First-principles data

2H-gallium antimonide, (101̄0)-oriented surface, 11.2 Å thick film; WC; E_vac − E_VBM 4.51 eV; vs experimental value: GaSb (F-43m): ionisation energy = 4.91 eV
KSb2 (C2/m), (010) surface, 8.4 Å film; rSCAN; E_vac − E_VBM 4.05 eV
In₂GaNAs₂ (Imm2), (100)-oriented surface, 3.8 Å thick film; PBE+D4; E_vac − E_VBM 5.30 eV
In₂TeSe (P3m1), 2D sheet, 2-layer slab; r²SCAN+D3(BJ); E_vac − E_VBM 5.40 eV
Sc₂GaAlN₄ (P4/mmm), (110)-oriented surface, 6.5 Å thick film; DFT (PBE); E_vac − E_VBM 3.79 eV
LiPO₂H₂ (C2/m), 2D sheet, 1L; PBE+D3(BJ); E_vac − E_VBM 6.30 eV
trirutile magnesium tantalate, (001)-oriented surface, 18.4 Å thick film; DFT-LDA; E_vac − E_VBM 7.77 eV
rock-salt scandium nitride (Fm3̄m), (001)-oriented surface, 4.5 Å thick film; DFT (PBEsol); E_vac − E_VBM 3.36 eV
beta-germanium nitride, (0001)-oriented surface, 6.2 Å thick film; DFT (PBE); E_vac − E_VBM 6.19 eV
half-Heusler YNiBi (F4̄3m), (110)-oriented surface, 9.0 Å thick film; DFT (PBEsol); E_vac − E_VBM 3.33 eV
α-molybdenum ditelluride, 2D sheet, 1L; HSE06@PBE; E_vac − E_VBM 4.90 eV; vs experimental value: MoTe2 (P63/mmc): ionisation energy = 4.9 eV ((0001) face, photoemission)
W2Se3S (Cm), sheet, 1 layer; r2SCAN meta-GGA; E_vac − E_VBM 5.44 eV
lutetium pyrosilicate (C2/m), (110)-oriented surface, 15.9 Å thick film; HSE06@PBE; E_vac − E_VBM 8.04 eV
wurtzite cadmium telluride (P6₃mc), (101̄0)-oriented surface, 4.0 Å thick film; HSE06@PBE; E_vac − E_VBM 5.82 eV; vs experimental value: CdTe (F-43m): ionisation energy = 5.78 eV
MgZn₄SSe₄ (R3m), (112̄0)-oriented surface, 8.0 Å thick film; HSE06 hybrid DFT; E_vac − E_VBM 6.49 eV
MoWS₄ (Cm), 2D sheet, 3-layer slab; PBE+D3(BJ) (remark: doubtful); E_vac − E_VBM 5.09 eV
Pb₂SSe (P4/mmm), (110)-oriented surface, 11.9 Å thick film; r²SCAN+rVV10; E_vac − E_VBM 4.43 eV
Ga₂Al₂SiO₈ (C2/m), (001)-oriented surface, 14.9 Å thick film; DFT (PBEsol); E_vac − E_VBM 6.61 eV
ThSbTe (P4/nmm), (100)-oriented surface, 8.8 Å thick film; r²SCAN+SOC; E_vac − E_VBM 4.39 eV
α-germanium telluride, (112̄0)-oriented surface, 6.2 Å thick film; RPBE; E_vac − E_VBM 4.47 eV
Mg₃ZnO₄ (P4/mmm), (110)-oriented surface, 8.5 Å thick film; DFT (PBE); E_vac − E_VBM 4.86 eV
Sc3InN4 (C2/m), (010) surface, 6.5 Å film; DFT (PBE); E_vac − E_VBM 4.18 eV
zirconium titanate (Pmn2₁), (100)-oriented surface, 5.8 Å thick film; DFT (PBE); E_vac − E_VBM 7.65 eV
CuGaOS (P3m1), (112̄0)-oriented surface, 3.5 Å thick film; DFT (PBEsol); E_vac − E_VBM 5.49 eV
InGaAs2 (Cm), (010) surface, 4.2 Å film; DFT-LDA; E_vac − E_VBM 5.26 eV
rutile TiO2 (P42/mnm), (110) surface, 12.9 Å film; r2SCAN meta-GGA; E_vac − E_VBM 7.77 eV; vs experimental value: ionisation energy = 8.2 eV ((110) face)
α-tin monoxide (P4/nmm), 2D sheet, 2-layer slab; vdW-DF-C09; E_vac − E_VBM 4.42 eV; vs experimental value: SnO (P4/nmm): ionisation energy = 4.65 eV (film, p-type, measured in air, photoelectron spectroscopy in air)
CdZn₂Te₃ (I4̄m2), (100)-oriented surface, 8.8 Å thick film; DFT (PBEsol); E_vac − E_VBM 5.18 eV
Mg₂CdZn₃O₆ (P31m), (101̄0)-oriented surface, 5.0 Å thick film; DFT (PBEsol); E_vac − E_VBM 5.81 eV
InGaO₃ (R3̄), (0001)-oriented surface, 4.7 Å thick film; DFT (PBE); E_vac − E_VBM 5.23 eV
calcium magnesium silicide (Pnma), (001)-oriented surface, 12.4 Å thick film; HSE06 hybrid DFT (remark: doubtful: the step to a band edge, which was taken from another method's bands, may not hold here); E_vac − E_VBM 2.73 eV
InGaSeTe (R3m), 2D sheet, 1L; r2SCAN meta-GGA (remark: doubtful); E_vac − E_VBM 6.09 eV